tetragonal PbTiO3 (-1.6% strain applied along the [110] axis) was studied in DFT-PBEsol, where its lowest ω_opt(Γ) (< 0 if imaginary) equals 96.10 1/cm.
Within DFT-PBEsol, HfZrTi2O8 [I-4m2] (using the HfZrSi2O8 cell parameters) is found to have a nearest-neighbor distance averaged over all atoms of 1.787 Å and an average of the 4 shortest interatomic distances from the Ti site of 1.738 Å.
Within PW91, Sn3ZnS4 [P3m1] (remark: doubtful: it relaxed to a cell whose proportions differ from the given one's by over 8%) is found to have a directional harmonic mean hole mass ⟨1/m_h*⟩⁻¹ of 0.684 m_0.
Ti2CN [Pmm2] (+1.2% biaxial strain in the (100) plane) was studied in PW91, where its DOS within ~0.2 eV of E_F equals 0.741 states/eV per atom and its mean carrier speed at the Fermi energy equals 2.222 10⁵ m/s.
Within TASK, PbSnBr4 [P4/nmm] is found to have a directional harmonic mean hole mass ⟨1/m_h*⟩⁻¹ of 1.166 m_0.
Within EAM (force field), Ni2Cu3 [C2/m] (biaxial ε_∥ = +2%, (001) plane) is found to have a ΔE vs. the undeformed cell of 5.567 meV atom⁻¹ and a mean biaxial stress (tension positive) of 3.615 GPa.
Within DFT-r2SCAN, MnZrO3 [R-3] is found to have a mean atomic volume of 12.2 Å³ per atom.
When Ge0.875Sn0.125 (alloy, Fd-3m) is measured, the band gap is 0.49 eV (film, 4 K, photoluminescence peak). ordered Ge0.875Sn0.125 [P3m1] (biaxial ε_∥ = +1%, (0001) plane) was studied in DFT-HSE06, where its calculated bandgap energy equals 0.00 eV.
Within PET-MAD-S 1.6 (machine-learned potential), ZrHfTi2Si4 [Pmmm] is found to have a mean atomic volume of 16.2 Å³ per atom.
As measured, In2O3 (Ia-3) has an optical gap of 3.75 eV (undoped). Within DFT-PBE, corundum-type In2O3 [R-3c] is found to have a calculated E_g^dir of 1.083 eV.
Within rev-vdW-DF2, HfPtS4 [P2/m] (biaxial ε_∥ = +2.4%, (100) plane) is found to have a length of lattice vector a of 5.612 Å, a b-axis lattice constant of 3.694 Å, a lattice parameter c of 6.052 Å, a D_calc of 6.645 g cm⁻³, a nearest-neighbor distance averaged over all atoms of 2.464 Å and a minimum distance from Pt to its nearest neighbors of 2.440 Å.
Within MACE-MPA-0+D3(BJ) (machine-learned potential), In6P3As2Sb [P3m1] is found to have a B_0 of 60 GPa.
Within DFT-PBE, KLaHf2O6 [Pmm2] (remark: doubtful) is found to have a directional harmonic mean hole mass ⟨1/m_h*⟩⁻¹ of 1.579 m_0.
NaCdHBr2 [Pmmm] was studied in DFT-PBEsol (remark: without LO-TO splitting), where its highest optical phonon frequency at Γ equals 1583 1/cm.
In experiments on Hf (P63/mmc), the Poisson's ratio is 0.3 (polycrystal, 97% Hf, 2.8% Zr). In experiments on Hf (hcp, P63/mmc), the longitudinal speed of sound is 3671 m/s, or 3.671 km/s (293 K) and the transverse speed of sound is 2000 m/s. Hf [Fm-3m] was studied in LAK, where its single-crystal elastic constant C44 equals 95.67 GPa, its unscreened plasma energy averaged over polarisation directions equals 5.472 eV, its direction-averaged ρλ equals 8.347 10⁻¹⁶ Ω m², its Poisson's ratio (Voigt–Reuss–Hill average) equals 0.273, its aggregate compressional wave velocity V_P equals 3.830 km/s and its speed of sound (shear waves, polycrystal) equals 2.139 km/s.
Within LAK, ordered GeSe0.25Te0.75 [P4/mmm] is found to have a calculated bandgap energy of 0.00 eV.
A nanosheet of In5GaTe4Se2 (+2% in-plane biaxial strain) was studied in PET-MAD-S 1.6 (machine-learned potential), where its ΔE vs. the undeformed cell equals 5.536 meV atom⁻¹ and its average in-plane stress σ_2D (+ tensile, − compressive) equals 1.120 N/m.
ordered Mo0.5W0.5O3 [P4mm] was studied in GLLB-SC (remark: doubtful), where its conduction-band effective mass equals 0.35 m_0.
LiCoMn2O6 [C2/m] was studied in DFT-r2SCAN, where its maximum site-projected spin moment equals 2.940 μ_B.
Ag3Zn3CdSn [Pmm2] (biaxial ε_∥ = +0.8%, (100) plane) was studied in DFT-PBEsol (remark: doubtful: the k-mesh, or the interpolation on it, may be too coarse), where its DOS within ~0.2 eV of E_F equals 0.292 states/eV per atom.
Within vdW-DF, MgZn5O6 [P3m1] (+1.6% biaxial strain in the (10-10) plane) (remark: doubtful: the differences between the cells may be largely numerical noise or rounding) is found to have a conduction-band effective mass of 0.22 m_0.
Within DFT-PBE, Cs2GeCl6 [Fm-3m] (-0.75% biaxial strain in the (001) plane) is found to have a lowest ω_opt(Γ) (< 0 if imaginary) of 49.05 1/cm.
Nb2WMoSe8 [Pmm2] (+0.5% biaxial strain in the (010) plane) was studied in r2SCAN+D3(BJ), where its maximum first-shell bond length around selenium equals 2.609 Å.
Within PBE+D3(BJ), WMoS3Se [P3m1] (+1.6% biaxial strain in the (0001) plane) is found to have a length of lattice vector a of 3.233 Å, a lattice parameter c of 12.19 Å, a D_calc of 6.847 g cm⁻³, a nearest-neighbor distance averaged over all atoms of 2.437 Å, a minimum distance from Se to its nearest neighbors of 2.535 Å and a maximum first-shell bond length around selenium of 2.535 Å.